formula; space group; functional; bulk modulus [GPa]; measured
Ca₅Al₂P₆; Pbam; r2SCAN; 63; -
aluminium oxyhydroxide; R3m; r2SCAN; 128; AlO(OH) (Pmn21): bulk modulus = 162.9 GPa (single crystal, Brillouin scattering)
ScTa₃O₆; R3̄; r2SCAN; 159; -
Fe₃Co₃Ga₂; Pmmm; r2SCAN; 174; -
TlGaAl2As4; Pmn21; r2SCAN+rVV10; 69; -
Nb2O3F3; P-3m1; r2SCAN+rVV10; 95; -
MgZnGe₂As₄; I4̄; r2SCAN+rVV10; 66; -
AlTi4N3; P63/mmc; PBEsol; 213; bulk modulus = 216 GPa (MAX phase)